DFT results

| Formula | Symmetry | Case | Theory | Remark | Result | measured |
|---|---|---|---|---|---|---|
| Na2Al2SeS3 | P1 | - | DFT-PBEsol | - | electron effective mass 0.25 m_e | - |
| orthorhombic perovskite ScLaO3 | - | uniaxial [010] strain of -1.2% | DFT (r2SCAN) | without LO-TO splitting | highest zone-center phonon 675 cm-1 | - |
| cesium titanium fluoride Cs2TiF6 | P-3m1, #164 | - | vdW-DF-C09 | - | volume 17.5 Å³/atom | volume 18.59 Å³/atom (295 K, diffraction) |
| La-Ru-Rh compound LaRuRh | Imma, #74 | - | hybrid DFT (HSE06) | - | theoretical band gap 0.00 eV | - |
| PtNiCu2 | I-4m2 | - | DFT (r2SCAN) | - | volume 12.3 Å³/atom | - |
| CdAg2GeSeTe3 | Cm, #8 | uniaxial [100] strain of +2% | DFT-PBEsol | - | theoretical band gap 0.00 eV | - |
| CrB-type YSi | - | - | DFT-PBEsol | - | volume 21.1 Å³/atom | - |
| Ca-Mg-La-Ag compound CaMgLaAg | F-43m, #216 | - | DFT (r2SCAN) | - | lattice constant a 7.701 Å; density 4.526 g/cm³; mean distance to the nearest neighbour 3.334 Å | - |
| Ga3AlAsBi3 | Pmm2, #25 | - | vdW-DF3-opt2 | - | formation energy -0.03 eV/atom | - |
| InScGaB2N5 | Cm | - | hybrid DFT (HSE06) | - | theoretical smallest direct gap 2.682 eV | - |
| magnesium manganese phosphide MgMnP | P4/nmm, #129 | - | DFT-PBEsol | - | volume 14.1 Å³/atom | - |
| lanthanum iron aluminum oxide La2FeAlO6 | I4/m, #87 | under biaxial strain of -1.5% in the (001) plane | DFT (r2SCAN) | not the ground state | largest spin moment on one atom 4.024 μB; mean in-plane stress, positive in tension -5.233 GPa | - |
| V-Ni compound VNi5 | P-62m, #189 | - | vdW-DF-cx | - | density of states within about 0.2 eV of the Fermi level 1.070 states/eV per atom | - |
| BaMg2O3 | Immm | at 4 GPa | DFT (r2SCAN) | - | longest distance from Mg to its first shell of neighbours 2.084 Å; change in volume -3.158 % | - |
| PbZn2SeS3 | Cm, #8 | - | DFT-PBEsol | - | shear modulus (Hill average) 20.24 GPa; Young's modulus (Hill average) 50.99 GPa; Poisson's ratio (Hill average) 0.259; longitudinal speed of sound in a polycrystal 3.432 km/s; transverse speed of sound in a polycrystal 1.956 km/s | - |
| Cu3HgS3Te | R3m, #160 | - | DFT-PBEsol | - | volume 19.9 Å³/atom | - |